Benchmark for LaNiSi (I41md)

Debye temperature
- calculated, r2SCAN: 289 K
- measured: 229 K (polycrystal, calorimetric, γT + βT³ fit of the normal-state heat capacity)
- measured: 230 K (polycrystal, calorimetric, T³ term of the low-temperature heat capacity)

Electron-phonon coupling
- calculated, r2SCAN: 0.77
- calculated, linear response in PBEsol: 0.67
- measured: 0.48 (polycrystal, by McMillan's formula, from Tc and the calorimetric Debye temperature)

Lattice constant c
- calculated, PBE: 14.01 Å
- calculated, r2SCAN: 13.95 Å
- calculated, LDA: 13.63 Å
- calculated, PBEsol: 13.8 Å
- measured: 14.078 Å (powder XRD)
- measured: 14.066 Å (powder XRD)